Calculated properties

LDA gives a sheet of TaMoS2Te2 (Cm) (2 layers) (remark: doubtful) an E$_{vac}$ − E$_{F}$ of 5.28 eV. r²SCAN gives the (11-20) surface of AgCu2Sn (P-6m2) (8.1 Å film) a mean nearest-neighbour (NN) spacing of 2.529 Å, a distance between the top and bottom atomic planes of the slab of 7.438 Å and a minimum atomic pair distance r$_{min}$ of 2.399 Å. PBE+D3(BJ) gives zinc-blende GaP (F-43m) a maximum zone-centre vibrational frequency of the computational cell of 366.7 cm⁻¹. r2SCAN0 gives ScAlO$_{3}$ (R3c) a calculated largest spacing between adjacent energy levels near the Fermi level of 7.779 eV and a calculated highest occupied to lowest unoccupied eigenvalue gap of 7.779 eV. GGA-PBEsol gives tetragonal ordered In<sub>0.25</sub>Ga<sub>0.25</sub>Al<sub>0.5</sub>Sb (No. 121) a mass density of 4.967 g/cc, a mean nearest-neighbour (NN) spacing of 2.674 Å, a unit-cell parameter a of 6.247 Å, a c-axis length of 12.43 Å, a mean Ga–neighbor distance (4 nearest neighbors) of 2.646 Å and a mean In–neighbor distance (4 nearest neighbors) of 2.808 Å. r²SCAN predicts that NaLi$_{2}$C$_{3}$ (Imm2) has a mass density of 1.397 g/cc, a mean nearest-neighbour (NN) spacing of 1.785 Å, a unit-cell parameter a of 4.954 Å, a cell length b of 12.20 Å, a c-axis length of 5.732 Å and a mean Li–neighbor distance (7 nearest neighbors) of 2.471 Å. GGA-PBEsol predicts that a neutral Sn vacancy in SnMgO2 (P21/m) (32-atom cell, from the pure elements) has an E$_{f}$ of 3.61 eV. GGA-PBEsol gives the neutral tantalum vacancy (V$_\text{Ta}$) (4-fold site) in Ta$_{5}$Si$_{3}$ (Fmmm) (supercell of 32 atoms) an electronic DOS in a window of about ±0.4 eV centered on the Fermi energy of 0.359 states/eV per atom. GGA-PBE gives C54 TiSi$_{2}$ (001) (Fddd) (d$_{slab}$ = 4.3 Å) an E$_{vac}$ − E$_{F}$ of 3.94 eV. Measurements on TiSi2 (Fddd) find a work function of 4.1 eV. r²SCAN predicts that Sc3In2N5 (C2/m) has an E$_{form}$ of -1.25 eV atom⁻¹. MACE-MPA-0 (machine-learned potential) predicts that NaCl-type BaO has a bulk elastic modulus of 64 GPa. Experiment gives it a bulk modulus of 72 GPa (powder). MACE-MPA-0 (machine-learned potential) gives CuSe$_{2}$ (Pnnm) (remark: doubtful: it relaxed to a cell whose proportions differ from the given one's by over 8%) an atomic volume of 20.9 Å3/atom. Experimentally, it has a volume of 20.40 Å³/atom (diffraction). PET-MAD-S 1.6 (machine-learned potential) predicts that LaBiAl$_{2}$O$_{6}$ (100) (I$\bar{4}$2m) (d$_{slab}$ = 8.1 Å) has an E$_{surf}$ of 1.43 J/m^2. LDA gives hexagonal Ag$_{2}$O (11$\bar{2}$0) (P$\bar{3}$m1) (d$_{slab}$ = 7.7 Å) an E$_{vac}$ − E$_{F}$ of 5.52 eV. r2SCAN+D3(BJ) predicts that a two-dimensional crystal of 1T-SnSSe (1 ML) (remark: doubtful) has an IP of 6.31 eV. r²SCAN gives ordered Ge$_{0.5}$Si$_{0.5}$O$_{2}$ (001) (P$\bar{4}$2$_{1}$m) (d$_{slab}$ = 5.6 Å) an IP of 8.45 eV.